First-principles data

crystal & symmetry & lab value & method & result \\
\hline
NaMg4V3O12 & I-42d & volume = 11.45 Å³/atom (diffraction) & r2SCAN & volume 11 Å³/atom \\
monoclinic NpCsTe$_{2}$Cl & P2$_{1}$/m & - & r²SCAN+rVV10 shifted to the HSE06 gap & refractive index at long wavelengths 2.48; electronic permittivity 6.17; refractive index at 589 nm 2.60; birefringence at long wavelengths 0.526; birefringence at 589 nm 0.695; onset of direct absorption at 1 per μm 1.47 eV \\
orthorhombic Mn$_{8}$Ca$_{6}$Sr$_{2}$O$_{23}$ & Pmm2 & - & r²SCAN+U & states at the Fermi level per eV per atom of its element (Sr 4d) 0.003; states at the Fermi level per eV per atom of its element (Ca 3d) 0.003; states at the Fermi level per eV per atom of its element (Mn 3d) 0.20; states at the Fermi level per eV per atom of its element (O 2p) 0.036 \\
orthorhombic GaZrHf$_{2}$N & Cmcm & - & r2SCAN & computed band gap with spin-orbit coupling 0.00 eV \\
orthorhombic Hf$_{3}$O$_{3}$N$_{2}$ & Cmc2$_{1}$ & - & r²SCAN+SOC & valence spin splitting 29 meV; conduction spin splitting 0.00 meV; conduction spin splitting coefficient α 0.08 eV Å \\
tetragonal GaNi$_{2}$YSi & P4/nmm & - & r2SCAN & shear modulus 56.2 GPa; Young's modulus 148 GPa; Poisson ratio 0.32; density 6.61 g/cm³; hydrostatic bulk modulus 137 GPa; universal anisotropy index 0.49 \\
rhombohedral TiSc$_{3}$Tl$_{3}$Se$_{8}$ & R$\bar{3}$m & - & r²SCAN+rVV10 & formation energy -1.4 eV/atom \\
orthorhombic Ga$_{3}$ZnMg$_{2}$ & Fmmm & - & r2SCAN & nearest neighbours (Zn–Ga) 2.48 Å; nearest neighbours (Mg–Ga) 2.98 Å \\